Formula & Symmetry & System & Method & Remark & Result & experiment \\
\hline
SnS2 (tin disulfide) & I-42d & -1.5% biaxial strain parallel to (100) & PBE+D3+SOC & - & calculated band gap 1.8 eV & unstrained SnS2 (2H, P-3m1): band gap = 2.2 eV (indirect) \\
Sr2FeBiO6 & P4/mmm & - & DFT-PBEsol & - & net magnetic moment 0.4 μB per atom & - \\
Mn3Ni3GeP2 & P-6 & - & SevenNet-l3i5 (machine-learned potential) & - & elastic constant C44 71.62 GPa & - \\
NiTaN2 & P-6m2 & - & DFT-PBE & - & density of states within about 0.2 eV of the Fermi level 0.824 states/eV per atom; mean Fermi velocity 1.757 10⁵ m/s; spin polarisation near the Fermi level -24.02 %; largest spin moment on one atom 0.596 μB & - \\
TiNiCuAl & P4mm & +2.4% biaxial strain in the (001) plane, other dimensions held & DFT-PBE & doubtful & net magnetic moment 0.1 μB per atom & - \\
HfZr3O8 & P-4m2 & -2.4% biaxial strain parallel to (001) & GW (G0W0@PBE) & - & calculated band gap 5.8 eV & - \\
CdHgBr4 & - & isolated sheet, in-plane uniaxial ε = +3.2%, ⊥ shortest lattice translation, other dimensions kept constant & HSE06@PBE & - & calculated smallest direct gap 3.173 eV & - \\
InTe (indium monotelluride) & - & isolated sheet & DFT-PBE & - & ionization potential 5.4 eV & - \\
Mn2PtPd & Pmmm & - & DFT-PBEsol & not the ground state & density of states within about 0.2 eV of the Fermi level 0.480 states/eV per atom; mean Fermi velocity 5.171 10⁵ m/s; spin polarisation near the Fermi level -26.31 %; largest spin moment on one atom 3.725 μB & Mn2PtPd (alloy, P4/mmm): ordered moment = 4.09 μB (for Mn, 296 K, neutron powder diffraction) \\
CoCuAl & Fmmm & - & DFT (r2SCAN) & - & net magnetic moment 0.4 μB per atom & - \\
wurtzite silicon carbide & - & input structure: wurtzite (B4) & revPBE & - & elastic constant C33 536.8 GPa; elastic constant C44 156.6 GPa; energy relative to the P63mc structure 5.29 meV/atom & - \\
rhombohedral KNbO3 & R3m & +0.5% uniaxial strain along [11-20] & DFT-PBE & - & static dielectric constant 31 & unstrained KNbO3 (perovskite, Amm2): static permittivity = 700 (298 K) \\
Sr4As2O & I4/mmm & - & DFT-PBE & - & mean electron effective mass 0.23 electron masses & - \\
BaSrTi2O6 (BST50) & Fm-3m & +1.5% biaxial strain parallel to (001) & rigid-ion Morse (force field) & - & volume 13 Å³ per atom & - \\
PtPd5Si3 & Amm2 & - & DFT (r2SCAN) & - & density of states within about 0.2 eV of the Fermi level 0.199 states/eV per atom & - \\
Sr2Mn2VF12 & P-1 & - & PBE+U & - & volume 15 Å³ per atom & - \\
hexagonal boron nitride & - & +2.4% biaxial strain parallel to (0001) & HSE06@PBE & - & calculated smallest direct gap 4.642 eV & BN (hexagonal layered, P63/mmc): smallest direct gap = 6.36 eV (film, 300 K, photocurrent excitation spectroscopy) \\
NbMoS2Se2 & P-6m2 & +3% biaxial strain parallel to (0001) & GFN1-xTB (tight binding) & - & volume 19 Å³ per atom & - \\
In2Ga6Se5S3 & P3m1 & +0.8% uniaxial strain along [11-20] & PBE+D3(BJ) & - & lattice constant a 3.769 Å; lattice constant c 31.82 Å; density 4.807 g/cm³; mean distance to the nearest neighbour 2.470 Å; shortest distance from S to its first shell of neighbours 2.395 Å; longest distance from S to its first shell of neighbours 2.512 Å & - \\
β-platinum(II) iodide & P2_1/c & +1.5% shear deformation between [100] and [010] & DFT (LDA) & - & calculated smallest direct gap 0.878 eV & - \\
In4AlN3As2 & R3m & - & LAK & - & volume 20 Å³ per atom & - \\
CdSe5 & Pmn2_1 & - & PBE+D4 & - & calculated band gap 0.3 eV & - \\
GaAl2N3 & P3m1 & -0.75% biaxial strain in the (10-10) plane & DFT-PBEsol & - & energy relative to the unstrained cell 1.585 meV/atom; mean in-plane stress, positive in tension -3.102 GPa & - \\
MnFe3 & P4/mmm & - & DFT-PBEsol & - & density of states within about 0.2 eV of the Fermi level 1.033 states/eV per atom; mean Fermi velocity 2.451 10⁵ m/s; spin polarisation near the Fermi level 43.34 %; largest spin moment on one atom 2.255 μB; Drude plasma energy (mean over directions) 5.208 eV; Drude plasma energy (in the basal plane) 5.274 eV & - \\